hexagonal CrAs2 (chromium diarsenide) [P-6m2] by LDA → lowest zone-center optical phonon frequency (negative if imaginary) 171.8 cm-1
orthorhombic Bi2 Ga1 In1 [Fdd2] by OFR2 → mean density of states in a window of roughly ±0.4 eV centred on E_F 0.107 states/eV per atom
1T-PdSe2 [P-3m1] by BLYP → mean density of states in a window of roughly ±0.2 eV centred on E_F 0.417 states/eV per atom, average v_F 5.734 10⁵ m/s
cubic Cs2SiF6 (caesium hexafluorosilicate) [Fm-3m], (111) in-plane biaxial strain of +1% by GW (G₀W₀@PBEsol) → calculated min. direct gap 10.66 eV
Hg3ZnTe4 [Pc] by WC → enthalpy of formation -0.2 eV/atom
orthorhombic Cd1 O6 Pb3 Zn2 [Cmm2] by HSE06 → calculated min. direct gap 1.982 eV
tetragonal Ba1 O6 Pb1 Ta2 [P4/mmm] by MACE-MPA-0 (machine-learned potential) → bulk elastic modulus 171 GPa
orthorhombic Bi1 Na2 Tl1 [Pmmn] by vdW-DF-cx → G_VRH 15.83 GPa, Hill-averaged Young's modulus 38.40 GPa, Poisson's ratio ν_H in the Hill approximation 0.213, v_L (polycrystal) 2.547 km/s, polycrystalline transverse sound velocity 1.539 km/s
BaPbSn2O6 [Amm2], +1% biaxial strain in the (001) plane by HSE06@PBE → calculated band gap 2.2 eV
tetragonal Ag1 Gd1 Se2 [I41md], external pressure of 1.5 GPa by PBEsol → magnetic moment 1.8 μ_B/atom
monoclinic Mo6 Ta2 W1 [C2/m], +2% axial strain in the [001] direction by r2SCAN+SOC → calculated band gap 0.0 eV
rhombohedral Al2 Ba1 O6 Zr1 [R32], external pressure of 12 GPa by PBEsol → atomic volume 10 Å³ per atom
cubic F6 Nb1 Sr1 [Fm-3m], -1.2% axial strain in the [110] direction by PBEsol → calculated band gap 0.0 eV
orthorhombic Al1 Co1 Ga1 Y1 [Cmc21] by PBEsol → atomic volume 17 Å³ per atom
bromoform (CHBr3) [P63], external pressure of 4 GPa by LDA (remark: doubtful) → harmonic mean of the directional hole effective masses 1.532 m_0
S [C2/c], at 6 GPa by r2SCAN+D3(BJ) → calculated band gap 1.2 eV [measured: S (orthorhombic, Fddd) at ambient pressure: band gap = 2.6 eV]
monoclinic Cu2 Pd2 Sn1 [C2/m] by r²SCAN → shortest Pd–neighbor distance in the first coordination shell 2.670 angstrom, maximum distance from Pd to its first-shell neighbors 2.919 angstrom
InAlPAs [Pmm2], at 3 GPa by PBEsol → unit-cell edge length a 4.016 angstrom, b-axis lattice constant 4.043 angstrom, lattice constant c 5.689 angstrom, mass density 4.452 g/cm³, mean nearest-neighbour distance 2.418 angstrom, shortest P–neighbor distance in the first coordination shell 2.368 angstrom
tetragonal Co1 Ru5 Ta2 [P4/mmm], (100) in-plane biaxial strain of +3% by PBEsol → mean density of states in a window of roughly ±0.2 eV centred on E_F 1.169 states/eV per atom, strain energy E_s 26.75 meV per atom, average in-plane stress (tensile positive) 9.692 GPa
Nb2TiGeC4 [P3m1] by vdW-DF3-opt2 → mean density of states in a window of roughly ±0.2 eV centred on E_F 0.457 states/eV per atom
rhombohedral O4 Sc5 Se1 [R-3m] by r²SCAN → bulk elastic modulus 155 GPa
tetragonal Al1 In1 V1 Zr1 [P4mm] by PET-OMAD-S (machine-learned potential) (remark: without LO-TO splitting) → ω_max(Γ) 326 cm-1
rhombohedral Ag1 Co1 Cu5 [R3m] by PBEsol → calculated band gap 0.0 eV
MgGa2SnN4 [Pmm2] by HLE17 (remark: doubtful) → harmonic mean of the directional hole effective masses 1.401 m_0
cubic Al1 Co1 Ir1 [F-43m], moments aligned in the same direction by LDA → magnetic moment 0.7 μ_B/atom
hexagonal Al1 In3 Mn6 Sn2 Zr1 [P-6m2], ↑↓↑↓ spin stacking of (10-11) planes by MS-PBEl (remark: doubtful: it includes the strain energy of another functional's geometry) → E − E_FM (FM-initialized reference) 17.82 meV per Mn atom
La4Ge2SSe [Imma], Imma order with 62% unlike pairs by HSE06 (remark: doubtful) → mean density of states in a window of roughly ±0.4 eV centred on E_F 0.232 states/eV per atom
alpha′-gallium sesquisulfide [Cc], (001) in-plane biaxial strain of +2.4% by HSE06 → atomic volume 23 Å³ per atom [measured: unstrained Ga2S3 (Cc): volume = 21.34 Å³/atom (294 K, diffraction)]
monoclinic H1 Lu1 O1 Se1 [P21/m] by SevenNet-0 (machine-learned potential) → enthalpy of formation -2.0 eV/atom
rhombohedral Ba4 Hf1 O12 Ru1 Sn2 [R-3m] by MACE-MPA-0+D3(BJ) (machine-learned potential) → enthalpy of formation -2.6 eV/atom
trigonal BaZnO2 (barium zinc oxide) [P3121], -2.4% equibiaxial strain in (10-10), other strain components zero by mBJ → effective mass of electrons 0.47 m_0
delafossite PdCoO2 [R-3m], shear strain of +1.2% between the [1-100] and [0001] directions by LDA → mean density of states in a window of roughly ±0.2 eV centred on E_F 0.211 states/eV per atom, average v_F 4.187 10⁵ m/s